WIr2Cu (I4/mmm, no. 139); MACE-MPA-0 (machine-learned potential); bulk modulus: 307 GPa
AgCuAl2O4 (P-6m2), -2.4% biaxial strain in the (0001) plane; r2SCAN meta-GGA; strain normal to the (0001) plane: 0.669 %
delta-AuSn (P63/mmc), +1% uniaxial strain along [0001]; HSE06 hybrid DFT; lowest optical phonon at the zone centre (negative if imaginary): 52.80 cm⁻¹
Ta3Nb3As3Sb2P (C2), at 4 GPa; DFT (PBEsol); lowest optical phonon at the zone centre (negative if imaginary): 83.37 cm⁻¹
ScAlSi (I4_1md, no. 109); HSE06 hybrid DFT; theoretical band gap: 0.0 eV
barium metavanadate (BaV2O6) (C2/m, no. 12); GAM; formation energy: -2.2 eV per atom; vs measured: BaV2O6 (C222): formation enthalpy = -2280 kJ/mol, or -2.63 eV/atom (298 K, thermochemical tables)
InGa4P2Sb3 (I-4m2), on the lattice of InGa4P2As3; DFT (PBEsol) (remark: doubtful: a control may not isolate what it is meant to, or may not be quite as described); theoretical smallest direct gap: 0.205 eV
ZrTiV2S8 (C2/m, no. 12); r²SCAN+D3(BJ); mean distance from Ti to its 6 nearest neighbours: 2.420 Å; mean distance from Zr to its 6 nearest neighbours: 2.514 Å
Cu2Co2PtNi (P4/mmm, no. 123), (001) in-plane biaxial strain of -0.5%; DFT (PBEsol); lowest optical phonon at the zone centre (negative if imaginary): 88.16 cm⁻¹
HfTiSe2Te2 (P3m1); HSE06+D3(BJ); theoretical band gap: 0.0 eV
Ruddlesden-Popper Ba2ZrO4 (I4/mmm), +2% uniaxial strain along [100], other dimensions held; DFT (PBEsol); theoretical smallest direct gap: 3.070 eV
gallium tantalate (GaTaO4) (Cmmm, no. 65); PET-MAD-S 1.6 (machine-learned potential); volume: 11 Å³ per atom